Computed values

compound & symmetry & case & theory & volume [Å³ per atom] & experiment \\
\hline
C15 HfW$_2$ & Fd$\bar{3}$m & - & DFT (PBE) & 18.4 & volume = 18.08 Å³/atom (diffraction) \\
AlB2-type NbB2 & P6/mmm & - & PET-OMat-S (machine-learned potential) & 9.3 & - \\
LiPt$_2$ intermetallic & Fd$\bar{3}$m & - & DFT (PBE) & 17.1 & volume = 18.29 Å³/atom (diffraction) \\
delafossite AgInO2 & R-3m & - & PET-MAD-S 1.6 (machine-learned potential) & 14.7 & volume = 14.63 Å³/atom (diffraction) \\
body-centered cubic Mo & - & - & DFT (r2SCAN) & 15.6 & volume = 15.59 Å³/atom (diffraction) \\
rhombohedral GeSe & R3m & - & DFT (r2SCAN) & 23.5 & GeSe (Pnma): volume = 22.57 Å³/atom (diffraction) \\
Ti2Ag & I4/mmm & - & DFT (r2SCAN) & 17.1 & - \\
antiperovskite La$_3$AlN & - & - & MACE-MPA-0 (machine-learned potential) & 25.9 & - \\
rock-salt PbSe & Fm$\bar{3}$m & pressure: 2 GPa & GFN1-xTB (tight binding) & 25.5 & PbSe (Fm-3m) at ambient pressure: volume = 28.45 Å³/atom (120 K, diffraction) \\
rock-salt LaS & Fm$\bar{3}$m & -2.4% isotropic strain within the (001) plane & PET-OMat-S (machine-learned potential) & 24.3 & unstrained LaS (Fm-3m): volume = 24.24 Å³/atom (diffraction) \\
2H-SiC & P6$_3$mc & -1.5% isotropic strain within the (10$\bar{1}$0) plane & PBE+D3(BJ) & 10.0 & unstrained SiC (P63mc): volume = 10.34 Å³/atom (diffraction) \\
tetragonal TlInSe$_2$ & - & - & DFT (r2SCAN) & 28.9 & volume = 27.77 Å³/atom (diffraction) \\
MgAgAs-type LuPtSb & - & - & PET-OMat-S (machine-learned potential) & 23.2 & - \\
antifluorite Li$_2$Se & Fm$\bar{3}$m & - & DFT (PBEsol) & 17.5 & volume = 18.05 Å³/atom (diffraction) \\
Sr2ZnN2 & I4/mmm & - & DFT (PBEsol) & 18.6 & volume = 19.24 Å³/atom (diffraction) \\
C54 TiSi$_2$ & - & +2% isotropic strain within the (001) plane & BLYP & 15.5 & unstrained TiSi2 (Fddd): volume = 14.14 Å³/atom (diffraction) \\
HfTaNb2C4 & P4/mmm & - & DFT (PBEsol) & 11.3 & - \\
CrB-type NbB & Cmcm & - & DFT (r2SCAN) & 11.4 & volume = 11.39 Å³/atom (diffraction) \\
CaCd$_2$ intermetallic & P6/mmm & - & MACE-MPA-0 (machine-learned potential) & 26.8 & - \\
AlCu intermetallic & P3m1 & - & DFT (PBEsol) & 13.5 & AlCu (C2/m): volume = 14.03 Å³/atom (diffraction) \\
rock-salt MgSe & Fm$\bar{3}$m & - & DFT (PBEsol) & 20.2 & - \\
cubic BAs & - & pressure: 9 GPa & DFT (PBE) & 13.2 & BAs (F-43m) at ambient pressure: volume = 13.63 Å³/atom (diffraction) \\
RbO$_3$I & R3m & - & DFT (r2SCAN) & 18.6 & RbO3I (Pm-3m): volume = 18.47 Å³/atom (diffraction) \\
zinc oxide (ZnO) & F$\bar{4}$3m & - & DFT (PBEsol) & 11.8 & ZnO (P63mc): volume = 11.90 Å³/atom (293 K, diffraction) \\